Calculated properties

MgBe2Te3 (Cc), temperature: 300 | Boltzmann equation in the hybrid HSE06 | mean lattice thermal conductivity at 300 K by the Boltzmann equation in HSE06 16.18 W/(m K) | lattice thermal conductivity in its worst direction at 300 K by the Boltzmann equation in HSE06 15.44 W/(m K) | ratio of the best direction's lattice thermal conductivity to the worst's at 300 K by the Boltzmann equation in HSE06 1.08 | mean width of the phonons, as a share of their frequency, at 300 K by the Boltzmann equation in HSE06 0.51 %
Cu2CdSiSeS3 (Cm), temperature: 300 | Boltzmann equation in the hybrid HSE06 | mean lattice thermal conductivity at 300 K by the Boltzmann equation in HSE06 3.94 W/(m K) | lattice thermal conductivity in its worst direction at 300 K by the Boltzmann equation in HSE06 3.11 W/(m K) | ratio of the best direction's lattice thermal conductivity to the worst's at 300 K by the Boltzmann equation in HSE06 1.45 | mean width of the phonons, as a share of their frequency, at 300 K by the Boltzmann equation in HSE06 3.40 %
CaNb2O4 (Pbcm), temperature: 300 | Boltzmann equation in the hybrid HSE06 | mean lattice thermal conductivity at 300 K by the Boltzmann equation in HSE06 26.43 W/(m K) | lattice thermal conductivity in its worst direction at 300 K by the Boltzmann equation in HSE06 11.34 W/(m K) | ratio of the best direction's lattice thermal conductivity to the worst's at 300 K by the Boltzmann equation in HSE06 3.17 | mean width of the phonons, as a share of their frequency, at 300 K by the Boltzmann equation in HSE06 0.54 % | share of the lattice thermal conductivity that is tunnelling between modes at 300 K by the Boltzmann equation in HSE06 1.42 %
In2AlP3 (Imm2), temperature: 300, grain: 20 | Boltzmann equation in the hybrid HSE06 | mean lattice thermal conductivity at 300 K by the Boltzmann equation in HSE06 35.21 W/(m K) | lattice thermal conductivity in its worst direction at 300 K by the Boltzmann equation in HSE06 31.27 W/(m K) | ratio of the best direction's lattice thermal conductivity to the worst's at 300 K by the Boltzmann equation in HSE06 1.36 | mean width of the phonons, as a share of their frequency, at 300 K by the Boltzmann equation in HSE06 0.54 % | share of the lattice thermal conductivity that is tunnelling between modes at 300 K by the Boltzmann equation in HSE06 0.13 % | mean lattice thermal conductivity in HSE06 at 300 K in grains of 20 nm 3.71 W/(m K)
FeO (C2/c), temperature: 300, grain: 1 | Boltzmann equation in the hybrid HSE06 (remark: without scattering by spins) | mean lattice thermal conductivity at 300 K by the Boltzmann equation in HSE06 8.15 W/(m K) | lattice thermal conductivity in its worst direction at 300 K by the Boltzmann equation in HSE06 6.10 W/(m K) | ratio of the best direction's lattice thermal conductivity to the worst's at 300 K by the Boltzmann equation in HSE06 1.54 | mean lattice thermal conductivity in grains of 1 nm at 300 K by the Boltzmann equation in HSE06 1.53 W/(m K) [measured: FeO (Fm-3m): thermal conductivity = 2.3 W/(m K) (polycrystal, 298 K, laser flash)]
BaSiO3 (R-3m), temperature: 300 | Boltzmann equation in the hybrid HSE06 | mean lattice thermal conductivity at 300 K by the Boltzmann equation in HSE06 4.14 W/(m K) | lattice thermal conductivity in its worst direction at 300 K by the Boltzmann equation in HSE06 3.28 W/(m K) | ratio of the best direction's lattice thermal conductivity to the worst's at 300 K by the Boltzmann equation in HSE06 1.78 | mean width of the phonons, as a share of their frequency, at 300 K by the Boltzmann equation in HSE06 5.02 % | share of the lattice thermal conductivity that is tunnelling between modes at 300 K by the Boltzmann equation in HSE06 15.51 %
ordered Mg0.5Cd0.5Se (Pna21), temperature: 300 | Boltzmann equation in the hybrid HSE06 | mean lattice thermal conductivity at 300 K by the Boltzmann equation in HSE06 5.26 W/(m K) | lattice thermal conductivity in its worst direction at 300 K by the Boltzmann equation in HSE06 4.97 W/(m K) | ratio of the best direction's lattice thermal conductivity to the worst's at 300 K by the Boltzmann equation in HSE06 1.16 | mean width of the phonons, as a share of their frequency, at 300 K by the Boltzmann equation in HSE06 1.03 % | share of the lattice thermal conductivity that is tunnelling between modes at 300 K by the Boltzmann equation in HSE06 1.77 %
CdInSbTe (R3m), temperature: 300 | Boltzmann equation in the hybrid HSE06 | mean lattice thermal conductivity at 300 K by the Boltzmann equation in HSE06 6.58 W/(m K) | lattice thermal conductivity in its worst direction at 300 K by the Boltzmann equation in HSE06 6.24 W/(m K) | ratio of the best direction's lattice thermal conductivity to the worst's at 300 K by the Boltzmann equation in HSE06 1.08 | mean width of the phonons, as a share of their frequency, at 300 K by the Boltzmann equation in HSE06 1.39 % | share of the lattice thermal conductivity that is tunnelling between modes at 300 K by the Boltzmann equation in HSE06 0.76 %